crystal  space group  system  functional  remark  result  experimental value
AuNi  P4/mmm, tetragonal  -  GGA-PBE  doubtful  mean carrier speed at the Fermi energy 2.602 10⁵ m/s  -
HfSSe  P3m1, trigonal  +1% biaxial strain in the (0001) plane, other dimensions held  GW (G0W0 from LDA)  -  calculated minimum vertical band gap 2.384 eV  -
NaAuSe  P4/nmm, tetragonal  -  r²SCAN+rVV10  doubtful  single-crystal elastic constant C11 44.69 GPa; single-crystal elastic constant C12 65.87 GPa; single-crystal elastic constant C13 35.16 GPa; single-crystal elastic constant C33 72.30 GPa; single-crystal elastic constant C44 12.31 GPa  -
Mg3ZnO4  R-3m  -  GGA-PBE  -  calculated energy gap 3.12 eV  -
BaTiGe  P4/nmm, tetragonal  -1.6% biaxial strain in the (001) plane  r2SCAN meta-GGA  -  cell parameter a 4.234 Å; c-axis length 10.70 Å; mass density 4.463 g/cm^3; mean nearest-neighbor separation 2.880 Å; shortest Ti–X distance (X in the first shell) 2.609 Å; distance from Ti to its farthest first-shell neighbor 2.609 Å  -
InAlSe3  P63/mmc  -  SevenNet-0 (machine-learned potential)  -  lowest zone-center optical phonon frequency (negative if imaginary) 28.82 cm⁻¹  -
MgZn4O5  P3m1  P3m1 order with 20% unlike pairs  GGA-PBEsol  -  cell parameter a 3.248 Å; c-axis length 25.95 Å; mass density 5.124 g/cm^3; mean nearest-neighbor separation 1.973 Å  -
CuGaO2  Cmc21, orthorhombic  -  rev-vdW-DF2  -  E_form -1.20 eV atom⁻¹  -
W2Mo2SSe7  P3m1  -  PBE+D3(BJ)  -  volume 19.5 A^3/atom  -
ordered Sc0.5Al0.5N  Pm, monoclinic  -  PET-OMat-S (machine-learned potential)  -  volume 10.0 A^3/atom  -
NbW3S8  P-6m2, hexagonal  +1% uniaxial strain along [0001]  GGA-PBEsol  -  density of states within about 0.4 eV of the Fermi energy 0.187 states/eV per atom  -
cubic perovskite RbZnF3  Pm-3m  +1% biaxial strain in the (110) plane  GGA-PBEsol  -  lowest zone-center optical phonon frequency (negative if imaginary) 110.2 cm⁻¹; ⟨ε_∞⟩ 2.546; orientationally averaged refractive index in the long-wavelength limit 1.596  unstrained RbZnF3 (Pm-3m): refractive index = 1.508 (powder, at 589 nm, grain immersion)